monoclinic CoGe (C2/m) was studied in MACE-MPA-0 (machine-learned potential), where its volume per atom equals 13.2 Å3/atom.
A sheet of monoclinic Bi4Sb2STe8 (C2/m) (1 monolayer) was studied in r2SCAN+rVV10, where its E_vac − E_CBM equals 4.41 eV.
A neutral O vacancy (site 1 of 6) in Hf3ZrO8 (Pmm2) (24-atom cell, from the pure elements) was studied in PBEsol, where its ΔE_f equals 6.11 eV.
a hexagonal In2Bi(10-10) slab (P63/mmc) (d_slab = 9.5 Å) was studied in PBE (remark: doubtful), where its average DOS within approximately ±0.2 eV of the Fermi level equals 0.551 states/eV per atom.
As measured, bulk Ge0.8Si0.2 (diamond, random alloy, Fd-3m) has a band gap of 0.85 eV (300 K). a monoclinic ordered Ge0.8Si0.2(100) slab (C2/m) (H-passivated thin film, t = 5.7 Å) was studied in HSE06@PBE, where its theoretical band gap equals 2.44 eV.
monoclinic ordered Hf0.5Zr0.5S2 (C2/m) was studied in PBE+D3(BJ), where its volume per atom equals 21.7 Å3/atom.
an orthorhombic barium monosilicide(100) slab (Cmcm) (d_slab = 7.4 Å) was studied in PET-OMat-S (machine-learned potential), where its γ_surf equals 0.64 J m⁻².
The (001) surface of Hf2Au (I4/mmm) (11.7 Å film) was studied in PBE, where its γ_surf equals 2.74 J m⁻².